DFT results

Compound	Symmetry	Theory	Cell volume per atom [Å3/atom]	experiment
As2Ba3O2Zn2	R-3m, no. 166	r²SCAN	22.7	-
Ga2O8Sr3Ti	Pc, no. 7	r²SCAN	12.8	-
Ba7Ca	Im-3m, no. 229	r²SCAN	61.7	-
IrAs2	Fm-3m	r²SCAN	17.8	IrAs2 (P21/c): volume 17.34 Å³/atom (diffraction)
IInLi	P-1, no. 2	r²SCAN+rVV10	28.5	-
Br2Ge2H4O	R3m, no. 160	r²SCAN+rVV10	17.9	-
NbOCl3·H2O	P2_1/m, no. 11	r²SCAN	19.1	-
WO2Br2 (tungsten dioxydibromide)	Cc, no. 9	r²SCAN+rVV10	22.2	-